T2-Ta<sub>5</sub>B<sub>2</sub>Si was studied in vdW-DF, where its density of states within about 0.4 eV of the Fermi level equals 0.355 states/eV per atom.
Cd<sub>3</sub>HgTe<sub>2</sub>Se<sub>2</sub> (Pm) was studied in PET-OMAD-S (machine-learned potential), where its lowest optical phonon at the zone centre (negative if imaginary) equals 13.76 cm⁻¹.
Within HSE06@PBE, cadmium thiogallate (CdGa<sub>2</sub>S<sub>4</sub>) is found to have a computed smallest direct gap of 3.174 eV. When it is measured, the smallest direct gap is 3.25 eV (thiogallate, 300 K, forbidden transition, optical).
Within DFT (PBEsol), Ti<sub>5</sub>C<sub>2</sub>N<sub>3</sub> (R-3m) (with the lattice vectors of Zr<sub>5</sub>C<sub>2</sub>N<sub>3</sub>) is found to have a computed band gap of 0.00 eV.
AlCoPtNi (Pmmm) (-2% strain applied along the [001] axis) was studied in PET-OMat-S (machine-learned potential), where its volume equals 12.6 Å³/atom.
CuMnO<sub>2</sub> (P-1) (P = 4.5 GPa) was studied in DFT (PBE), where its net moment equals 0.00 μB/atom.
cubic perovskite BaGeO3 (Pm-3m) (at 4 GPa) was studied in SCAN, where its computed band gap equals 0.00 eV.
Within DFT (PBE), manganese(II) sulfide (R-3m) (-1.6% (0001) biaxial strain) is found to have a largest spin moment on one atom of 4.044 μB. Experiment gives unstrained MnS (α, Fm-3m) an ordered moment of 5 μB (for Mn, 4.2 K).
Within DFT (PBE), a sheet of SnCuO2 (+4.5% uniaxial strain in its plane, at right angles to a shortest lattice vector) is found to have a mean distance to the nearest neighbour of 2.029 Å, a height between the outermost atoms of 1.500 Å, a shortest distance from O to its first shell of neighbours of 1.924 Å, a longest distance from O to its first shell of neighbours of 2.028 Å and a transverse strain in the plane of -2.208 %.
orthorhombic barium iodide was studied in PBEsol+D3(BJ), where its volume equals 38.5 Å³/atom. In the lab, BaI2 (Pnma) shows a volume of 42.18 Å³/atom (diffraction).
AlSb (F-43m) was studied in DFT (PBE), where its volume equals 30.3 Å³/atom. When it is measured, the volume is 28.86 Å³/atom (diffraction).
CsCl-type CsI (Pm-3m) (-2.4% biaxial strain in the (110) plane) was studied in DFT (PBEsol), where its energy relative to the unstrained cell equals 4.966 meV/atom and its mean in-plane stress, positive in tension equals -0.750 GPa.
Within DFT (PBEsol), HfTiN2F2 (P-4m2) is found to have an energy of formation of -2.13 eV/atom.
Within DFT-LDA, TiMoAl<sub>6</sub> (P4/mmm) (+1% strain applied along the [001] axis) is found to have a density of states at the Fermi level of 0.380 states/eV per atom and a uniaxial stress, positive in tension of 2.524 GPa.
Within DFT (PBE), ScCdSi (P-6m2) is found to have an energy of formation of -0.25 eV/atom.
SrAl2Si2 (P-3m1) was studied in DFT (PBE), where its density of states within about 0.2 eV of the Fermi level equals 0.136 states/eV per atom.
Within revPBE, MnAu<sub>2</sub> (I4/mmm) is found to have a volume of 17.4 Å³/atom.
CaCu5-type lanthanum pentanickel (P = 8 GPa) was studied in WC (remark: doubtful: the smearing may have much effect on the result), where its net moment equals 0.00 μB/atom.
Hg2Zn2S3Se (P3m1) was studied in MACE-MPA-0 (machine-learned potential) (remark: without LO-TO splitting), where its top optical phonon equals 293 cm-1.
Within DFT (PBEsol), TaTiN<sub>2</sub> (P-6) is found to have a volume of 10.7 Å³/atom.
Within DFT (PBE), AuPbO<sub>2</sub> (P6<sub>3</sub>/mmc) is found to have a volume of 19.1 Å³/atom.
Co3NiCu4 (C2) (-1% biaxial strain in the (100) plane) was studied in MACE-MPA-0 (machine-learned potential), where its energy relative to the unstrained cell equals 2.599 meV/atom and its mean in-plane stress, positive in tension equals -3.735 GPa.
TaW<sub>2</sub>MoSe<sub>8</sub> (Pmm2) was studied in PBE+D3(BJ), where its density of states within about 0.4 eV of the Fermi level equals 0.258 states/eV per atom.
Within DFT (PBEsol), W3ReS4Te4 (Pm, no. 6) is found to have a density of states within about 0.4 eV of the Fermi level of 0.359 states/eV per atom.